Computed values

With HSE06@PBE, we obtain for ordered Ge$_{0.5}$Si$_{0.5}$O$_{2}$(100) [Pmn2$_{1}$, #31] (5.6 Å film) an electron affinity of 4.65 eV. With HSE06, we obtain for Al2NP [P3m1] a computed smallest direct gap of 0.352 eV. With PBE, we obtain for the (001) surface of TaNO [C2/m] (6.4 Å film) a mean distance to the nearest neighbour of 1.941 Å, a distance between the film's outermost nuclei of 4.733 Å and a shortest distance between two atoms of 1.882 Å. Calculations on HfNbNO$_{3}$(100) [P2$_{1}$, #4] (9.9 Å film) with PBEsol yield an electron affinity of 4.50 eV. With r2SCAN, we obtain for the (11-20) surface of NaYS2 [R-3m] (9.8 Å film) an ionization energy of 4.91 eV. With HSE06@PBE, we obtain for a two-dimensional crystal of ordered GaSe$_{0.5}$S$_{0.5}$ [P3m1, #156] (3 layers) a computed smallest direct gap of 2.149 eV. With LDA, we obtain for a neutral V$_\text{P}$ center in GaAlPSb [R3m, #160] (28-atom cell, from the pure elements) a formation energy of 2.81 eV. With PBE+D3(BJ), we obtain for a sheet of Ta2WS6 [Cm] (1 layer) a cleavage energy of 0.57 J/m2. Calculations on the (100) surface of anti-Ruddlesden-Popper Sr4Sb2O [I4/mmm] (9.9 Å film) with HSE06@PBE yield an ionization energy of 3.14 eV. Calculations on the (10-10) surface of wurtzite InP [P63mc] (3.6 Å film) with LDA yield an electron affinity of 3.75 eV. In the lab, InP (zincblende, F-43m) shows an electron affinity of 4.35 eV (300 K). With PBE+D3(BJ), we obtain for a neutral Se$_\text{Sb}$ center in SbInSe$_{2}$Te [R3m, #160] (35-atom cell) a mean outward shift of the defect site's first shell of neighbours of 0.031 Å and a largest shift of a host atom of 0.330 Å. Calculations on orthorhombic InS with MACE-MPA-0+D3(BJ) (machine-learned potential) yield a volume of 23.4 Å³/atom. As measured, it has a volume of 23.29 Å³/atom (diffraction). Calculations on a two-dimensional crystal of SnSSe [P6$_{3}$mc, #186] (1 layer) with LDA (remark: doubtful) yield an ionization energy of 6.44 eV. With r2SCAN, we obtain for a Hg$_\text{Au}$ center in Li$_{2}$AuCd [Fm$\bar{3}$m, #225] (12.5% Hg) a density of states within about 0.4 eV of the Fermi level of 0.284 states/eV per atom. With PW91, we obtain for a P$_\text{S}$ center (next to 2 Ag, 1 As and 1 Hg) in AgHgAsS$_{3}$ [Cc, #9] (16.7% P) a computed widest gap near the Fermi level of 0.602 eV and a computed gap between filled and empty levels of 0.000 eV. In experiments on undoped AgHgAsS3 (Cc), the band gap is 1.9 eV (powder). Calculations on a two-dimensional crystal of CdCl$_{2}$ with r2SCAN yield an ionization energy of 8.38 eV. With PBE, we obtain for AgAl$_{3}$(11$\bar{2}$0) [P$\bar{6}$m2, #187] (13.0 Å film) (remark: doubtful: it includes the strain energy of another functional's geometry) a surface energy of 0.90 J/m2. Calculations on the (110) surface of Ru2Co3Si5 [P4/mmm] (4.1 Å film) with r2SCAN yield a work function of 5.05 eV. Calculations on a film, in (11$\bar{2}$0) orientation, of Al (about 10 Å thick) with PBE yield a work function of 4.06 eV. With PBEsol, we obtain for rutile-type IrO$_{2}$(100) (17.9 Å film) a computed band gap of 0.00 eV. In the lab, bulk IrO2 (rutile, P42/mnm) shows a band gap of 0 eV (metallic, no gap). Calculations on a neutral V$_\text{Ni}$ center in B20 NiSi [P2$_{1}$3, #198] (32-atom cell) with RPBE yield a density of states within about 0.4 eV of the Fermi level of 0.398 states/eV per atom. With LDA, we obtain for a two-dimensional crystal of In$_{2}$S$_{3}$ [R$\bar{3}$m, #166] (1 layer) an electron affinity of 6.06 eV. With GFN1-xTB (tight binding), we obtain for CuAg$_{3}$Cl$_{4}$ [P$\bar{4}$3m, #215] a volume of 25.6 Å³/atom. Calculations on a N$_\text{O}$ center (2-fold site) in TiO$_{2}$ [Pnma, #62] (1 in 16) with PBEsol yield a substitution energy of 5.28 eV.